Simulation summary

HSEsol predicts that the (1 0 1) face of BaSr<sub>2</sub>Sc<sub>2</sub>O<sub>6</sub> (barium strontium scandium oxide) (#139) (12.0 Å film) has an electron affinity χ of 1.38 eV. DFT-LDA predicts that K2LiBP2 (C2/m, no. 12) has a ΔE<sub>f</sub> of -0.46 eV per atom. GGA-PBEsol gives the Ag<sub>2</sub>HgGeS<sub>3</sub>Te (0 1 0) surface (#8) (4.0 Å film) an E<sub>vac</sub> − E<sub>VBM</sub> of 5.69 eV. r²SCAN0 predicts that Ir substituting for Co in ZnCo2O4 (I41/amd) (1 in 8) has a theoretical widest DOS gap near the Fermi level E<sub>F</sub> of 3.277 eV and a theoretical energy of the lowest unoccupied state relative to the highest occupied state of 3.277 eV. As measured, ZnCo2O4 (Fd-3m) has an optical gap of 2.26 eV (film, optical transmission). HSE03 gives the Pb<sub>4</sub>SnS<sub>4</sub>Te (11-20) surface (#160) (4.2 Å film) an E<sub>vac</sub> − E<sub>VBM</sub> of 4.81 eV. HISS predicts that the In<sub>3</sub>Ga<sub>2</sub>P<sub>4</sub>Sb (0 1 0) surface (#8) (8.2 Å film) has an E<sub>vac</sub> − E<sub>VBM</sub> of 5.82 eV. rev-vdW-DF2 predicts that W<sub>2</sub>VSe<sub>6</sub> (tungsten vanadium selenide) (#8) has a cell volume per atom of 20.2 A^3/atom. r²SCAN+rVV10 gives the (11-20) face of MgY<sub>2</sub>CoO<sub>6</sub> (magnesium yttrium cobalt oxide) (#148) (8.1 Å film) a magnetic moment per atom of 0.23 Bohr magnetons per atom.